Compound  Symmetry  Case  Theory  Remark  Theoretical largest energy gap near the Fermi level [eV]  Theoretical HOMO-LUMO gap [eV]  experiment
ordered Cd₀.₈Hg₀.₂S  Cm, No. 8  neutral S monovacancy (V_S) (site 2 of 5), 30-atom cell  HSE06@PBE  -  2.199  2.199  -
CdZnSSe  R3m, No. 160  I dopant on a Se site (I_Se), 1 in 7  vdW-DF-cx  -  1.132  0.000  Cd0.5Zn0.5S0.5Se0.5 (wurtzite, P63mc): band gap 2.45 eV (film, 300 K, optical transmission)
W₂SSeTe₂  P3m1, No. 156  -  HSE06@PBE  -  0.994  0.994  -
rutile GeO₂  -  -  HSE06@PBE  -  3.429  3.429  band gap 4.68 eV (rutile)
Sn₂GeSiO₈  C2, No. 5  -  HSE06@PBE  -  4.471  4.471  -
Li2GaAlO4  C2221  Ti substituting for Al, 25% Ti  LAK  -  4.503  0.124  -
wurtzite MgTe  -  -  revTPSS  -  2.852  2.852  band gap 3.49 eV (β, wurtzite, direct)
YSc5N6  P2/m  neutral Y-on-Sc antisite (site 2 of 3), 24-atom cell  rSCAN  -  0.336  0.336  -
PbB2GeO6  #148  zinc replacing boron, 1/8 substitution  RPBE  -  3.390  0.000  -
galena (PbS)  -  As dopant on a S site (As_S), 1 in 16  DFT-PBE  -  0.262  0.000  undoped PbS (Fm-3m): band gap 0.41 eV (direct)
KLaTi₂O₆  Amm2, No. 38  Bi dopant on a La site (Bi_La), 1 in 4  hybrid DFT (HSE06)  doubtful: the cells may differ in a second way, such as a distortion that only some of them made, so their differences needn't come from the stated change  3.742  3.742  -
rhombohedral LaAlO3  R-3c  Y substituting for La, 1 in 8  hybrid DFT (HSE06)  -  5.716  5.716  undoped LaAlO3 (perovskite, R-3c): band gap 5.6 eV
MgPbSeTe  R3m, No. 160  -  DFT (r2SCAN)  -  0.851  0.851  -
gamma-GaSe  R3m  -  PBE0  -  2.055  2.055  band gap 2.0 eV
ordered Ge₀.₃Si₀.₇  Cm, No. 8  -  DFT-PBE  -  0.484  0.484  Ge0.3Si0.7 (alloy, amorphous): optical gap 1.5 eV (film, hydrogenated (a-Si1-xGex:H))
GaAl3N4  Pm  neutral N vacancy (site 1 of 4), 32-atom cell  DFT-PBEsol  -  2.555  0.160  Al0.75Ga0.25N (alloy, wurtzite, P63mc): band gap 5.25 eV (film, 300 K, deep-UV photoluminescence)